DFT results

formula  space group  functional  mean atomic volume [Å³/atom]  measured
iron(III) tantalate (FeTaO4)  P2_1/c  r²SCAN+rVV10  11.0  -
strontium orthoplumbate (Sr2PbO4)  Pbam  r2SCAN meta-GGA  15.7  volume 15.47 Å³/atom (diffraction)
ScReC2  Pnma  r2SCAN meta-GGA  11.3  -
BeSiO3  Ibam  r2SCAN meta-GGA  10.5  -
FeOCl-type zirconium nitride bromide  -  r²SCAN+D4  21.8  volume 21.37 Å³/atom (diffraction)
Cs2CaFeZr2F14  Amm2  r²SCAN+U  16.2  -
magnesium metaborate (MgB2O4)  C2/c  r2SCAN meta-GGA  7.8  -
cadmium polonide (CdPo)  F-43m  r²SCAN+rVV10  37.7  volume 37.01 Å³/atom (diffraction)
CeYb4O5  I4/m  r2SCAN meta-GGA  14.1  -
NdMn6GaGe5  Amm2  r2SCAN meta-GGA  16.2  -
Rb2AgSbCl6  Fm-3m  r2SCAN meta-GGA  30.0  -
silicon diarsenide (SiAs2)  P-42m  r²SCAN+rVV10  21.7  SiAs2 (Pa-3): volume 18.21 Å³/atom (diffraction)
Be(HCO2)2  I-42d  DFT (PBE)  23.9  -
SrMoSiO5  C2/c  r²SCAN+U  12.8  -
germanium tetrachloride (GeCl4)  I-43m  r²SCAN+D4  34.5  GeCl4 (P21/c): volume 29.76 Å³/atom (193 K, diffraction)
BaMg2Ge2  I4/mmm  r2SCAN meta-GGA  24.7  volume 24.71 Å³/atom (diffraction)
CuNi2TeO6  P-1  r2SCAN meta-GGA  10.5  -
cesium dicyanamide (CsC2N3)  Imm2  r2SCAN meta-GGA  24.5  -
Hg2GeSe4  I-4  r²SCAN+rVV10  26.4  volume 25.93 Å³/atom (diffraction)
MgIr2  P6_3/mmc  r2SCAN meta-GGA  16.2  volume 16.17 Å³/atom (diffraction)
Sc6BeP  P21/m  r2SCAN meta-GGA  20.9  -
MnNi2Zn2  R-3m  r2SCAN meta-GGA  12.2  -
cesium platinide (Cs2Pt)  Fm-3m  DFT (PBE)  46.6  -
matlockite-type yttrium oxychloride  -  r2SCAN meta-GGA  16.9  volume 16.75 Å³/atom (diffraction)